Computed values

When Sr3TaN3 (Cmcm, No. 63) (on the lattice of Ca3TaN3) is calculated with r²SCAN (remark: without LO-TO splitting), the top zone-centre optical mode is 846 cm^-1.
We ran r²SCAN on CoCu5 (P4/mmm, No. 123) (+0.75% uniaxial strain along [001]) and found that its magnetic moment per atom is 0.3 μB per atom.
We ran HSE on L12 Au3Cu (-2% biaxial strain in the (110) plane) and found that its mean atomic volume is 16 Å3/atom. Measurements on unstrained Au3Cu (Pm-3m) find a volume of 15.76 Å³/atom (diffraction).
We ran SCAN on ZnPd5As (P4/mmm, No. 123) and found that its calculated band gap Eg is 0.0 eV.
When TaNi5 (Cmmm, No. 65) (-2.25% biaxial strain in the (001) plane) is calculated with HISS, the mean atomic volume is 11 Å3/atom.
When Ti3Fe (Immm) is calculated with HSE (remark: without LO-TO splitting), the top zone-centre optical mode is 305 cm^-1.
When Ag2AuCu (P4/mmm, No. 123) is calculated with r²SCAN, the electrical resistivity at 300 K is 3 uOhm cm.
We ran HSE on KInS (P21/m, No. 11) (+3% biaxial strain in the (001) plane) and found that its calculated direct gap Eg,dir is 1.908 eV.
When BiAsO4 (I41/a) is calculated with HSE06@PBE, the calculated direct gap Eg,dir is 4.357 eV.
When TiPt6Pd (P4/mmm) (+2% biaxial strain in the (001) plane, other dimensions held) is calculated with HSE, the N(E) within ~0.2 eV of EF is 0.708 states/eV per atom, the strain energy Es is 18.92 meV per atom and the half-trace of the in-plane stress tensor (compression negative) is 9.516 GPa.
We ran r²SCAN on Ti2Sn2Te3SSe4 (P1, No. 1) (+2.4% shear strain between [010] and [001]) (remark: without LO-TO splitting) and found that its top zone-centre optical mode is 404 cm^-1.
We ran r²SCAN on Al3PAsSb (C2221, No. 20) (at 1.5 GPa) and found that its longest As–X distance (X = first-shell neighbor) is 2.471 Å and its change in cell volume is -1.967 %.
We ran HSE06+D3 on Cu2ZrCl6 (R-3, No. 148) and found that its frequency of the lowest Γ-point optical mode (negative values denote imaginary frequencies) is 49.48 cm^-1.
When tetragonal silicon disulfide (+2.25% shear strain between [110] and [001]) is calculated with MS2, the calculated band gap Eg is 3.6 eV.
We ran PET-OMAD-S (machine-learned potential) on orthorhombic tungsten phosphide and found that its mean atomic volume is 14 Å3/atom. When it is measured, the volume is 14.39 Å³/atom (diffraction).
We ran r²SCAN on ZrMoNi2Ge4 (P4mm) and found that its mean atomic volume is 15 Å3/atom.
When Pb3CdS2Se2 (R3m, No. 160) is calculated with revM11, the calculated direct gap Eg,dir is 5.848 eV.
We ran HSE06+D3(BJ) on Al4Se3SH4 (P1, No. 1) and found that its mean atomic volume is 20 Å3/atom.
We ran PET-OMat-S (machine-learned potential) on TaVMo2 (Cmmm) and found that its incompressibility is 220 GPa.
We ran HSE on BiSb3O8 (C2) (+1% biaxial strain in the (001) plane) and found that its calculated direct gap Eg,dir is 3.790 eV.
We ran PET-MAD-S 1.6 (machine-learned potential) on NbTi5C3N3 (P4mm) and found that its mean atomic volume is 10 Å3/atom.
We ran PET-OMAD-S (machine-learned potential) on LaAlO3 (Imma) (remark: without LO-TO splitting) and found that its top zone-centre optical mode is 732 cm^-1.
When Ni4Au (R-3m, No. 166) is calculated with EAM (force field), the frequency of the lowest Γ-point optical mode (negative values denote imaginary frequencies) is 47.31 cm^-1.
When Sn4HfS4Se6 (P3m1) (on the lattice of Sn4GeS4Se6) is calculated with rVV10, the frequency of the lowest Γ-point optical mode (negative values denote imaginary frequencies) is 14.44 cm^-1.
When Ba6S5Te (C2/m, No. 12) is calculated with GGA-PBEsol, the incompressibility is 43 GPa.
When Ag2HgGeSe2Te2 (Fmm2, No. 42) (+3% uniaxial strain along [100]) is calculated with r²SCAN (remark: without LO-TO splitting), the top zone-centre optical mode is 240 cm^-1.
We ran TPSS on HfTiZnIn (P4mm, No. 99) and found that its enthalpy of formation is -0.2 eV/atom.
When CdAl2SeTe3 (P1) is calculated with HSE, the calculated direct gap Eg,dir is 2.522 eV.
We ran DD-r2SCANH on Sn3S2Se4 (Cm, No. 8) (+0.5% biaxial strain in the (001) plane) and found that its calculated band gap Eg is 1.7 eV.
When Ga3SnCN3 (Pm, No. 6) is calculated with r2SCAN+D3(BJ)-ATM (remark: doubtful), the direction-averaged optical dielectric constant is 6.471 and the long-wavelength index of refraction (isotropic average) is 2.544.
We ran r²SCAN on Li4Be4AsP3 (Imm2) and found that its mean atomic volume is 14 Å3/atom.
We ran r²SCAN on MgCu2SnTe3Se (Cm) and found that its harmonic mean of the directional hole effective masses is 0.176 mₑ.